DFT results

Within r2SCAN, AlLaN₂ (space group P2₁/c) is found to have an atomic volume of 15 Å³/atom.
Ca₅CdSn₃ (space group R3̄m) was studied in PBEsol, where its atomic volume equals 30 Å³/atom.
Br₅Rh₂Te (space group C2/m) was studied in r2SCAN+D4, where its atomic volume equals 26 Å³/atom.
HTeU (space group P4/nmm) was studied in r2SCAN, where its atomic volume equals 21 Å³/atom.
zircon-type yttrium orthovanadate was studied in PBE, where its atomic volume equals 14 Å³/atom. As measured, it has a volume of 13.28 Å³/atom (diffraction).
Within r2SCAN, CoIn₅Lu (space group P4/mmm) is found to have an atomic volume of 21 Å³/atom.
Within PBE, InKTe₂ (space group I4̄2d) is found to have an atomic volume of 43 Å³/atom. When InKTe2 (I4/mcm) is measured, the volume is 33.53 Å³/atom (diffraction).
KPd₄S₈ (space group P1̄) was studied in r2SCAN, where its atomic volume equals 27 Å³/atom.
Within HSE06, antifluorite K2ReCl6 (space group Fm-3m) is found to have an atomic volume of 28 Å³/atom. Experimentally, it has a volume of 26.64 Å³/atom (diffraction).
C₂TaZr (space group R3̄m) was studied in r2SCAN, where its atomic volume equals 12 Å³/atom.
RbF3 (space group C2/m) was studied in PBE0, where its atomic volume equals 22 Å³/atom.
As₂Hf₆Pt (space group P6̄) was studied in r2SCAN, where its atomic volume equals 19 Å³/atom.
Within r2SCAN+rVV10, calcium bromide (space group P2₁/c) is found to have an atomic volume of 29 Å³/atom. As measured, CaBr2 (Pnnm) has a volume of 32.74 Å³/atom (diffraction).
chalcopyrite N₂NaP was studied in r2SCAN, where its atomic volume equals 11 Å³/atom. In experiments on it, the volume is 10.78 Å³/atom (diffraction).
Within PBE, CaUTe2 (space group P4/mmm) is found to have an atomic volume of 28 Å³/atom.
CsMnO₂ (space group I4̄2d) was studied in r2SCAN, where its atomic volume equals 19 Å³/atom.
Ba₂F₁₃Lu₃ (space group Cm) was studied in PBE, where its atomic volume equals 17 Å³/atom.
Cr₃O₈W (space group Immm) was studied in r2SCAN+U, where its atomic volume equals 10 Å³/atom.
KN₃Si₂ (space group C2/c) was studied in r2SCAN+rVV10, where its atomic volume equals 12 Å³/atom.
CoF₆Fe (space group P2₁/c) was studied in r2SCAN+U, where its atomic volume equals 12 Å³/atom.
Within r2SCAN, I₃InSn (space group R3c) is found to have an atomic volume of 46 Å³/atom.
K₂O₃Pd (space group C2/m) was studied in PBE, where its atomic volume equals 15 Å³/atom.
CdK₆O₄ (space group P6₃mc) was studied in r2SCAN, where its atomic volume equals 20 Å³/atom.
CsPbF3 (space group R3c) was studied in r2SCAN+rVV10, where its atomic volume equals 21 Å³/atom. Experimentally, CsPbF3 (R3c) has a volume of 21.84 Å³/atom (diffraction).